First-principles data

Within DFT-PBE, Ga8N7P (No. 225) is found to have a crystallographic density D_x of 6.628 g/cc, a ⟨d_NN⟩ of 2.172 Å, a lattice parameter a of 8.829 Å, an average distance between N and its 6 nearest neighbours of 2.195 Å and an average distance between P and its 6 nearest neighbours of 2.300 Å.
A neutral N_P center (site 1 of 3) in Al3NP2 (No. 21) (24 atoms per supercell, pure elements as reference) was studied in PET-OMAD-S (machine-learned potential), where its energy of formation equals -0.6 eV.
Within DFT-PBE, Ge3Ir2Pd3Pt (No. 6) (remark: doubtful: it includes the strain energy of another functional's geometry) is found to have an enthalpy of formation of -0.3 eV per atom.
A slab model of the (0001) surface of Bi (roughly 8 Å in thickness, outermost Bi sites occupied by In) was studied in PBE+D3(BJ)+SOC, where its N(E) within ~0.2 eV of E_F equals 0.421 states/eV per atom.
The (11-20) surface plane of ordered Zr0.5Ti0.5Ge (No. 187) (5.9 Å thick) was studied in DFT (LDA) (remark: doubtful: it includes the strain energy of another functional's geometry), where its E_surf equals 2.0 J/m².
zinc-blende GaP (F-43m) was studied in PET-OMat-S (machine-learned potential), where its volume equals 21 Å³/atom. As measured, it has a volume of 20.24 Å³/atom (diffraction).
Within MS2, the (100) surface plane of alpha-cristobalite O2Si (No. 92) (7.6 Å thick) is found to have an electron affinity (EA) of 2.0 eV. In experiments on O2Si (phase not stated), the electron affinity is 0.9 eV.
An As_S center (next to 3 Sn) in S2SnTe2Ti (No. 156) (1 of 8 replaced) was studied in PBE+D3(BJ), where its substitution energy E_sub equals 0.9 eV.